Calculated properties

[r2SCAN] indium(III) sulfide in Fddd: modulus of rigidity (G) = 30.6 GPa, elastic modulus (E) = 76.6 GPa, negative ratio of transverse to axial strain = 0.25, density ρ = 4.69 g/cm3, hydrostatic bulk modulus = 51.4 GPa, universal anisotropy index A^U = 0.14 [experiment: In2S3 (I41/amd): bulk modulus = 63 GPa (powder, high-pressure X-ray diffraction); In2S3 (β, I41/amd): density = 4.61 g/cm³]
[r2SCAN] RhPS in P2_13: modulus of rigidity (G) = 116 GPa, elastic modulus (E) = 284 GPa, negative ratio of transverse to axial strain = 0.23, density ρ = 6.07 g/cm3, hydrostatic bulk modulus = 173 GPa, universal anisotropy index A^U = 0.35 [experiment: RhPS (pyrite type): density = 6.14 g/cm³ (298 K, X-ray density)]
[r2SCAN+rVV10] Sc2BiTe in R-3m: modulus of rigidity (G) = 38.6 GPa, elastic modulus (E) = 97.2 GPa, negative ratio of transverse to axial strain = 0.26, density ρ = 6.81 g/cm3, hydrostatic bulk modulus = 66.9 GPa, universal anisotropy index A^U = 1.3
[r2SCAN] V2MnCo in P4/mmm: modulus of rigidity (G) = 108 GPa, elastic modulus (E) = 272 GPa, negative ratio of transverse to axial strain = 0.26, density ρ = 7.52 g/cm3, hydrostatic bulk modulus = 187 GPa, universal anisotropy index A^U = 0.06
[r2SCAN] Pt3Si in P2_1/m: modulus of rigidity (G) = 50.1 GPa, elastic modulus (E) = 139 GPa, negative ratio of transverse to axial strain = 0.39, density ρ = 17 g/cm3, hydrostatic bulk modulus = 206 GPa, universal anisotropy index A^U = 0.94 [experiment: Pt3Si (α, low-temperature, GePt3 type, C2/m): density = 17.56 g/cm³]
[r2SCAN] B19′ ZrCu: modulus of rigidity (G) = 37.6 GPa, elastic modulus (E) = 103 GPa, negative ratio of transverse to axial strain = 0.36, density ρ = 7.37 g/cm3, hydrostatic bulk modulus = 124 GPa, universal anisotropy index A^U = 2.7 [experiment: ZrCu (amorphous): shear modulus = 31.25 GPa (metallic glass), Young's modulus = 85.3 GPa (293 K), Poisson's ratio = 0.36 (metallic glass), density = 7.3 g/cm³, bulk modulus = 121.5 GPa (ultrasonic velocity)]
[r2SCAN] TaNiB3 in Cmcm: modulus of rigidity (G) = 126 GPa, elastic modulus (E) = 330 GPa, negative ratio of transverse to axial strain = 0.31, density ρ = 10.3 g/cm3, hydrostatic bulk modulus = 293 GPa, universal anisotropy index A^U = 2.1
[r2SCAN] BaScS2F in P4/mmm: modulus of rigidity (G) = 48.2 GPa, elastic modulus (E) = 119 GPa, negative ratio of transverse to axial strain = 0.24, density ρ = 4.07 g/cm3, hydrostatic bulk modulus = 75.8 GPa, universal anisotropy index A^U = 0.14
[r2SCAN] Zr4Ga5Al in P4/m: modulus of rigidity (G) = 69.5 GPa, elastic modulus (E) = 170 GPa, negative ratio of transverse to axial strain = 0.23, density ρ = 6.68 g/cm3, hydrostatic bulk modulus = 104 GPa, universal anisotropy index A^U = 0.35
[r2SCAN] Ba3Pd4Sn2 in C2/m: modulus of rigidity (G) = 18.1 GPa, elastic modulus (E) = 48.8 GPa, negative ratio of transverse to axial strain = 0.35, density ρ = 7.26 g/cm3, hydrostatic bulk modulus = 53.2 GPa, universal anisotropy index A^U = 0.78
[r2SCAN] AuInO2 in R-3m: modulus of rigidity (G) = 35.9 GPa, elastic modulus (E) = 99.1 GPa, negative ratio of transverse to axial strain = 0.38, density ρ = 9.67 g/cm3, hydrostatic bulk modulus = 132 GPa, universal anisotropy index A^U = 3.1
[r2SCAN] Zn2PdO4 in Imma: modulus of rigidity (G) = 57.5 GPa, elastic modulus (E) = 155 GPa, negative ratio of transverse to axial strain = 0.35, density ρ = 6.50 g/cm3, hydrostatic bulk modulus = 167 GPa, universal anisotropy index A^U = 0.51
[r2SCAN+rVV10] C8H9BrF3NO in P1: modulus of rigidity (G) = 7.0 GPa, elastic modulus (E) = 17.9 GPa, negative ratio of transverse to axial strain = 0.27, density ρ = 1.97 g/cm3, hydrostatic bulk modulus = 12.8 GPa, universal anisotropy index A^U = 1.2
[r2SCAN] TiNiRhIn in I-4m2: modulus of rigidity (G) = 57.7 GPa, elastic modulus (E) = 156 GPa, negative ratio of transverse to axial strain = 0.35, density ρ = 9.10 g/cm3, hydrostatic bulk modulus = 177 GPa, universal anisotropy index A^U = 1.9
[r2SCAN] Pd3AgSb in P2_1/m: modulus of rigidity (G) = 22.8 GPa, elastic modulus (E) = 64.8 GPa, negative ratio of transverse to axial strain = 0.42, density ρ = 11 g/cm3, hydrostatic bulk modulus = 129 GPa, universal anisotropy index A^U = 3.3
[r2SCAN] CaSi3 in I4/mmm: modulus of rigidity (G) = 48.8 GPa, elastic modulus (E) = 115 GPa, negative ratio of transverse to axial strain = 0.18, density ρ = 2.78 g/cm3, hydrostatic bulk modulus = 60.7 GPa, universal anisotropy index A^U = 0.12
[r2SCAN] Nb4Rh5As5 in I-4: modulus of rigidity (G) = 54.2 GPa, elastic modulus (E) = 146 GPa, negative ratio of transverse to axial strain = 0.35, density ρ = 8.10 g/cm3, hydrostatic bulk modulus = 162 GPa, universal anisotropy index A^U = 0.44
[r2SCAN+rVV10] Y2ScTe3 in Immm: modulus of rigidity (G) = 28.9 GPa, elastic modulus (E) = 75.9 GPa, negative ratio of transverse to axial strain = 0.32, density ρ = 6.05 g/cm3, hydrostatic bulk modulus = 68.4 GPa, universal anisotropy index A^U = 4.8
[r2SCAN+rVV10] Cs2Hg3I8 in Cm: modulus of rigidity (G) = 4.6 GPa, elastic modulus (E) = 12.0 GPa, negative ratio of transverse to axial strain = 0.30, density ρ = 5.39 g/cm3, hydrostatic bulk modulus = 9.9 GPa, universal anisotropy index A^U = 1.7 [experiment: density = 5.14 g/cm³ (single crystal)]
[r2SCAN+U] NiPdGaF6 in C2/c: modulus of rigidity (G) = 17.1 GPa, elastic modulus (E) = 46.5 GPa, negative ratio of transverse to axial strain = 0.36, density ρ = 4.83 g/cm3, hydrostatic bulk modulus = 48.3 GPa, universal anisotropy index A^U = 1.4
[r2SCAN+rVV10] ordered Mg0.5Zn0.5Se in P-4m2: modulus of rigidity (G) = 21.8 GPa, elastic modulus (E) = 58.1 GPa, negative ratio of transverse to axial strain = 0.33, density ρ = 4.25 g/cm3, hydrostatic bulk modulus = 58.5 GPa, universal anisotropy index A^U = 0.97
[r2SCAN+U] Sr3CoRu2O9 in P-3m1: modulus of rigidity (G) = 79.6 GPa, elastic modulus (E) = 205 GPa, negative ratio of transverse to axial strain = 0.29, density ρ = 6.06 g/cm3, hydrostatic bulk modulus = 160 GPa, universal anisotropy index A^U = 0.01
[r2SCAN] CuV2Te4 in Pm: modulus of rigidity (G) = 23.5 GPa, elastic modulus (E) = 61.0 GPa, negative ratio of transverse to axial strain = 0.30, density ρ = 6.40 g/cm3, hydrostatic bulk modulus = 50.5 GPa, universal anisotropy index A^U = 0.19
[r2SCAN] NiAs-type IrSn: modulus of rigidity (G) = 63.4 GPa, elastic modulus (E) = 169 GPa, negative ratio of transverse to axial strain = 0.34, density ρ = 13.3 g/cm3, hydrostatic bulk modulus = 171 GPa, universal anisotropy index A^U = 1.6